DFT results

We ran DFT (PBEsol) on Nb2HfC3 (space group Immm) and found that its bulk modulus is 297 GPa.
When In4Ga3Sb7 (space group R3m) is calculated with r2SCAN meta-GGA, the formation energy is -0.2 eV per atom.
We ran BEEF-vdW on anatase HfO2 (space group I41/amd) (uniaxial [001] strain of -1%) and found that its volume is 14 Å³ per atom. Experiment gives unstrained HfO2 (P21/c) a volume of 11.53 Å³/atom (diffraction).
We ran GFN1-xTB (tight binding) on Pb3CdSe4 (space group C2/m) and found that its shear modulus (Hill average) is 27.30 GPa, its Young's modulus (Hill average) is 72.72 GPa, its Poisson's ratio (Hill average) is 0.332, its longitudinal speed of sound in a polycrystal is 3.569 km/s, its transverse speed of sound in a polycrystal is 1.790 km/s and its elastic Debye temperature is 202.9 K.
We ran r²SCAN+rVV10 on Sr2NbO4 (space group I4/mmm) (in the Ba2NbO4 lattice) and found that its density of states within about 0.2 eV of the Fermi level is 0.472 states/eV per atom.
When hexagonal GaTe (space group P63/mmc) is calculated with PBE0, the calculated smallest direct gap is 1.958 eV. Experiment gives GaTe (P63/mmc) a smallest direct gap of 1.45 eV (film, optical transmission).
We ran DFT (PBEsol) on IrRhCuSi (space group F-43m) and found that its elastic Debye temperature is 385.8 K.
When In2S2Te (space group R3m) is calculated with rVV10, the density of states within about 0.2 eV of the Fermi level is 0.287 states/eV per atom.